{"formula": "ScVH₂", "sg": "Pmmm, orthorhombic", "xc": "GGA-PBEsol", "formation energy [eV atom⁻¹]": -0.3}
{"formula": "Ba2YCu4O8", "sg": "Cmmm", "xc": "rev-vdW-DF2", "remark": "doubtful: it includes the strain energy of another functional's geometry", "formation energy [eV atom⁻¹]": -1.9}
{"formula": "MnPt₃Ni₂", "sg": "P2/m, monoclinic", "xc": "GGA-PBEsol", "formation energy [eV atom⁻¹]": -0.2}
{"formula": "MgSn₇O₈", "sg": "R3m, rhombohedral", "xc": "SevenNet-l3i5+D3(BJ) (machine-learned potential)", "formation energy [eV atom⁻¹]": -1.2}
{"formula": "BiVAl₂O₆", "sg": "R3, rhombohedral", "xc": "GGA-PBE", "remark": "doubtful: it includes the strain energy of another functional's geometry", "formation energy [eV atom⁻¹]": -2.2}
{"formula": "PIN (Pb₂InNbO₆)", "sg": "Amm2, orthorhombic", "xc": "GGA-PBEsol", "formation energy [eV atom⁻¹]": -1.8}
{"formula": "Pb₃HgSnS₅", "sg": "I4mm, tetragonal", "xc": "PET-OMAD-S (machine-learned potential)", "formation energy [eV atom⁻¹]": -0.4}
{"formula": "Ag₅AuSn₂", "sg": "Amm2, orthorhombic", "xc": "r²SCAN", "remark": "doubtful: it includes the strain energy of another functional's geometry", "formation energy [eV atom⁻¹]": 0.0}
{"formula": "TiCu", "sg": "R3̄m, rhombohedral", "xc": "SevenNet-l3i5 (machine-learned potential)", "formation energy [eV atom⁻¹]": 0.2, "experiment": "TiCu (P4/nmm): formation enthalpy = -22.2 kJ/mol, or -0.115 eV/atom (powder, calorimetry)"}
{"formula": "MgHg₂PAs", "sg": "P3m1, trigonal", "xc": "GGA-PBEsol", "formation energy [eV atom⁻¹]": 0.0}
{"formula": "SnSi₁₁", "sg": "Cm, monoclinic", "xc": "GGA-PBE", "formation energy [eV atom⁻¹]": 0.1}
{"formula": "Li₃NbS₂Te₂", "sg": "Cmm2, orthorhombic", "xc": "GGA-PBEsol", "formation energy [eV atom⁻¹]": -0.8}
{"formula": "GaScN₂", "sg": "C2/m, monoclinic", "xc": "PET-OMAD-S (machine-learned potential)", "formation energy [eV atom⁻¹]": -1.1}
{"formula": "GeSiO3", "sg": "Amm2", "xc": "GGA-PBEsol", "formation energy [eV atom⁻¹]": -1.9}
{"formula": "MnFePt₃Ni₃", "sg": "P4mm, tetragonal", "xc": "MACE-MPA-0 (machine-learned potential)", "formation energy [eV atom⁻¹]": -0.2}
{"formula": "Co₅PdGe₂Si", "sg": "Amm2, orthorhombic", "xc": "GGA-PBEsol", "formation energy [eV atom⁻¹]": -0.3}
{"formula": "ScInN₂", "sg": "R3̄m, rhombohedral", "xc": "LDA", "remark": "doubtful: it includes the strain energy of another functional's geometry", "formation energy [eV atom⁻¹]": -1.1}
{"formula": "In₂ClI", "sg": "Amm2, orthorhombic", "xc": "rev-vdW-DF2", "formation energy [eV atom⁻¹]": -0.8}
{"formula": "Na₂TaNbO₆", "sg": "R3, rhombohedral", "xc": "GGA-PBE", "remark": "doubtful: it includes the strain energy of another functional's geometry", "formation energy [eV atom⁻¹]": -2.6}
{"formula": "Mg2HgZnS4", "sg": "Cm", "xc": "r2SCAN+rVV10", "remark": "doubtful: it includes the strain energy of another functional's geometry", "formation energy [eV atom⁻¹]": -1.1}
{"formula": "SnGeTe2", "sg": "Cm", "xc": "LAK", "remark": "doubtful: it includes the strain energy of another functional's geometry", "formation energy [eV atom⁻¹]": 0.0}
{"formula": "GeC5", "sg": "P3m1", "xc": "optB88-vdW", "formation energy [eV atom⁻¹]": 0.8}
{"formula": "BaPbZrNbO₆", "sg": "F4̄3m, cubic", "xc": "GGA-PBEsol", "formation energy [eV atom⁻¹]": -2.7}
{"formula": "CrFeCoNi", "sg": "Pmm2, orthorhombic", "xc": "MACE-MPA-0 (machine-learned potential)", "formation energy [eV atom⁻¹]": 0.1}